Computed values

With PET-OMAD-S (machine-learned potential), we obtain for cubic GePb<sub>7</sub> (P-43m) a mean atomic volume of 39 Å^3/atom.

With DFT (PBEsol), we obtain for trigonal Ti<sub>3</sub>Ta<sub>3</sub>C<sub>4</sub>Si<sub>2</sub> (P3m1) (+3% biaxial strain in the (10-10) plane) a mean atomic volume of 13 Å^3/atom.

Calculations on cubic NbW (Pm-3m) with r2SCAN meta-GGA yield a mean atomic volume of 17 Å^3/atom.

Calculations on CuSbBr2I2 (P2/m) (at 1.5 GPa) with LDA+U yield a mean atomic volume of 28 Å^3/atom.

Calculations on CdZnW2O8 (P2) with SevenNet-0 (machine-learned potential) yield a mean atomic volume of 12 Å^3/atom.

Calculations on monoclinic Hf<sub>3</sub>NiSi<sub>4</sub> (Pm) (+0.75% biaxial strain in the (010) plane) with DFT (PBEsol) yield a mean atomic volume of 16 Å^3/atom.

With PET-OMAD-S (machine-learned potential), we obtain for AgInSeTe (I212121) (-1.6% biaxial strain in the (001) plane) a mean atomic volume of 30 Å^3/atom.

With PET-OMat-S (machine-learned potential), we obtain for orthorhombic In<sub>2</sub>TeS (Ima2) (at 3 GPa) a mean atomic volume of 27 Å^3/atom.

With DFT (PBEsol), we obtain for orthorhombic TlGaZr<sub>2</sub>O<sub>6</sub> (Amm2) a mean atomic volume of 14 Å^3/atom.

Calculations on Sr2TiSnO6 (Fm-3m) (+2% biaxial strain in the (001) plane) with rigid-ion Morse (force field) yield a mean atomic volume of 13 Å^3/atom.

Calculations on trigonal B<sub>3</sub>PAsSb (P3m1) with PET-MAD-S 1.6 (machine-learned potential) yield a mean atomic volume of 14 Å^3/atom.

With DFT (PBE), we obtain for CeTi2Ga2Sb (P4mm) (at 2 GPa) a mean atomic volume of 21 Å^3/atom.

Calculations on hexagonal Ag<sub>3</sub>As (P6<sub>3</sub>/mmc) with DFT (PBE) yield a mean atomic volume of 20 Å^3/atom.

With DFT (PBEsol), we obtain for orthorhombic Ba<sub>3</sub>AlAs<sub>3</sub> (Cmce) (+4.5% biaxial strain in the (001) plane) a mean atomic volume of 34 Å^3/atom. As measured, unstrained Ba3AlAs3 (Cmce) has a volume of 32.33 Å³/atom (200 K, diffraction).

Calculations on tetragonal AgAu<sub>2</sub>N (P4/mmm) with PBE+D3(BJ) yield a mean atomic volume of 20 Å^3/atom.

Calculations on hexagonal InGaS<sub>2</sub> (P-6m2) (at 2 GPa) with PBEsol+D3 yield a mean atomic volume of 22 Å^3/atom.

Calculations on Ru3Al (Fm-3m) with MACE-MPA-0 (machine-learned potential) yield a mean atomic volume of 14 Å^3/atom.

Calculations on cubic RuPbGeTaO<sub>6</sub> (F-43m) with WC yield a mean atomic volume of 12 Å^3/atom.

Calculations on Pb2PdO3 (Immm) with MACE-MPA-0 (machine-learned potential) yield a mean atomic volume of 16 Å^3/atom.

Calculations on RuCo3Si4 (R3) (-1.5% uniaxial strain along [1-100]) with DFT (PBEsol) yield a mean atomic volume of 11 Å^3/atom.

With DFT-LDA, we obtain for orthorhombic SnPbZr<sub>2</sub>O<sub>6</sub> (Pmm2) a mean atomic volume of 14 Å^3/atom.

With DFT (PBE), we obtain for rhombohedral Cd<sub>4</sub>SeTe<sub>3</sub> (R3m) a mean atomic volume of 35 Å^3/atom.

Calculations on Pt4GeSi3 (Pm) (-3.6% biaxial strain in the (100) plane) with DFT (PBEsol) yield a mean atomic volume of 15 Å^3/atom.

With PET-OMat-S (machine-learned potential), we obtain for rhombohedral KTiSe<sub>2</sub> (R3m) a mean atomic volume of 25 Å^3/atom.